Compound; Symmetry; measured; Theory; Result
BiTeI; P3m1; a = 4.339, c = 6.854 Å (hexagonal layered polar ambient-pressure phase, x-ray diffraction); OFR2; "lattice parameter a 4.341 Å; c-axis length 7.016 Å"
L12 TaRh3; -; a = 3.86 Å; r2SCAN+D4; lattice parameter a 3.854 Å
cesium thulium cadmium telluride CsTmCdTe3; #63; a = 4.457, b = 16.824, c = 11.696 Å (293 K, diffraction, on the paper's own axes); BEEF-vdW; "lattice parameter a 4.543 Å; unit-cell parameter b 17.439 Å; c-axis length 11.904 Å"
FeV2O4; Fd-3m; a = 8.49 Å (H1_1 (spinel type), diffraction); RPBE; lattice parameter a 8.496 Å
CuSO4·5H2O; P-1; a = 5.968, b = 6.096, c = 10.637 Å (single crystal, 100 K, single-crystal X-ray diffraction, on the paper's own axes); HSEsol; "lattice parameter a 5.894 Å; unit-cell parameter b 5.976 Å; c-axis length 10.791 Å; α 77.37 degrees; β 82.36 degrees; interaxial angle gamma 72.88 degrees"
EuAuSb; P63/mmc; a = 4.671 Å (X-ray diffraction); r2SCAN+D4; "lattice parameter a 4.687 Å; c-axis length 8.355 Å"
nickel boride Ni3B; #62; a = 5.222, b = 6.617, c = 4.392 Å (293 K, diffraction, on the paper's own axes); DFT-r2SCAN; "lattice parameter a 5.146 Å; unit-cell parameter b 6.566 Å; c-axis length 4.350 Å"
Heusler Ni2ZrAl; -; a = 6.12 Å; MS2; lattice parameter a 6.076 Å